Compound & Space group & Case & Method & Remark & Result & experiment \\
\hline
molybdenum rhenium sulfide (MoReS₄) & Pm, no. 6 & uniaxial strain ∥ [100]: +1%, transverse dimensions constant & PBE+D3(BJ) & - & DOS within ~0.2 eV of E_F 0.476 states/eV per atom; ΔE vs. the undeformed cell 0.730 meV/atom; σ (uniaxial, tension positive) 1.549 GPa & - \\
SnSiO4 & Cmmm & +0.75% biaxial strain in the (001) plane & PBE & - & longest Sn bond length in the first coordination shell 2.124 Å; strain perpendicular to the (001) plane -0.482 % & - \\
tetragonal zircon BiVO₄ & I4₁/amd, no. 141 & 12 GPa & HSE06 & - & calculated band gap E_g 3.1 eV & - \\
PbTi2NbO6 & P4/mmm & - & PBE & - & E_f -2.0 eV/atom & - \\
rock-salt BaTe & Fm-3m & - & HSE06@PBE & - & calculated band gap E_g 2.3 eV & - \\
calcium tin oxide (Ca₂SnO₄) & Pbam, no. 55 & - & PBE & - & calculated band gap E_g 2.7 eV & band gap 5.05 eV \\
NaCr11O17 & R3m & - & PBE+U & - & atomic volume 13 Å³/atom & - \\
intermetallic W₄Nb₃ & C2/m, no. 12 & - & PBEsol & - & atomic volume 16 Å³/atom & - \\
zirconium tin sulfide (ZrSn₂S₆) & C2/m, no. 12 & under biaxial strain of -1.5% in the (001) plane & LDA & - & hole effective mass (harmonic mean over directions) 1.157 m0 & - \\
KNaH2Te2 & Pm & - & PBE & - & calculated smallest direct gap 2.158 eV & - \\
Hg₂SeTe & P3m1, no. 156 & - & WC & - & atomic volume 32 Å³/atom & - \\
cubic SrSnO₃ & Pm-3m, no. 221 & - & r²SCAN & - & ΔE relative to I4/mcm 26.74 meV/atom & - \\
sodium potassium niobium oxide (NaKNb₂O₆) & R3, no. 146 & - & PBEsol & - & calculated density 4.542 g cm⁻³; average distance from each atom to its closest neighbor 2.050 Å; lattice parameter a 5.613 Å; lattice parameter c 13.82 Å; mean distance d_avg of the 6 nearest atoms from the K site 2.742 Å & K0.5Na0.5NbO3 (alloy, Amm2): density 4.46 g/cm³ (hot-pressed, dense ceramic) \\
vanadium tungsten nitride (VW₂N₃) & R32, no. 155 & R32 site ordering, fraction of unlike pairs = 42% & PET-OMAD-S (machine-learned potential) & - & E_f -0.7 eV/atom & - \\
strontium tin titanium oxide (Sr₂SnTiO₆) & Fm-3m, no. 225 & - & rigid-ion Morse (force field) & - & atomic volume 13 Å³/atom & - \\
scandium gold titanium oxide (ScAuTi₂O₆) & I-42m, no. 121 & - & optB88-vdW & - & atomic volume 11 Å³/atom & - \\
indium aluminum phosphide (In₂AlP₃) & P-3m1, no. 164 & - & PBE & - & E_f -0.1 eV/atom & - \\
strontium zinc tungsten oxide (Sr₂ZnWO₆) & P2₁/c, no. 14 & under biaxial strain of +1.5% in the (001) plane & WC & - & atomic volume 13 Å³/atom & unstrained Sr2ZnWO6 (P21/c): volume 12.52 Å³/atom (diffraction) \\
SnGeSi₆ & P-42m, no. 111 & +2.25% uniaxial strain parallel to [110] & GW (G0W0 from PBE) & - & calculated band gap E_g 0.5 eV & - \\
cubic perovskite GeTiO₃ & - & - & PBE & doubtful & effective mass of electrons 0.29 m0 & - \\
SiTeO4 & Cmmm & - & PBEsol & - & calculated band gap E_g 0.2 eV & - \\
sodium chromium niobium oxide (NaCrNbO₅) & C2/c, no. 15 & - & PBE+U & - & E_f -2.5 eV/atom & - \\
vanadium rhenium sulfide (VReS₄) & - & 2D sheet, uniaxial strain of +4.5% parallel to the shortest primitive vector, no Poisson relaxation & r²SCAN & - & ΔE vs. the undeformed cell 22.50 meV/atom; uniaxial stress as force per unit width (positive for tension) 5.424 N/m & - \\
Si₃Ge₂Sn & P3m1, no. 156 & +1.5% uniaxial strain parallel to [1-100] & PBE & - & atomic volume 24 Å³/atom & - \\
gold indium antimonide (AuIn₈Sb) & C222, no. 21 & - & PBEsol & without LO-TO splitting & maximum zone-center phonon frequency (no LO-TO splitting) 148 cm^-1 & - \\
Hf₈Si₇Ge & C2/m, no. 12 & - & PW91 & - & calculated band gap E_g 0.0 eV & - \\
lanthanum titanium gallium oxide (La₂TiGaO₆) & P4/mmm, no. 123 & 20 GPa & PBEsol+U & - & magnetic moment 0.1 Bohr magnetons per atom & - \\
gallium vanadium carbide (GaVC₂) & P3m1, no. 156 & - & PBEsol & - & atomic volume 12 Å³/atom & - \\
gallium scandium oxide (GaScO₃) & R3m, no. 160 & lattice fixed to that of GaAlO₃ & PBEsol & - & calculated smallest direct gap 3.164 eV & - \\
InBSb₂ & P3m1, no. 156 & - & r²SCAN & - & atomic volume 26 Å³/atom & - \\
cubic SrTiO₃ & Pm-3m, no. 221 & - & TPSS & - & atomic volume 12 Å³/atom & volume 11.85 Å³/atom (diffraction) \\
intermetallic NbFe₂Al & Fm-3m, no. 225 & lattice fixed to that of VFe₂Al & PBE & - & maximum spin magnetic moment on a single atom 0.000 Bohr magnetons & - \\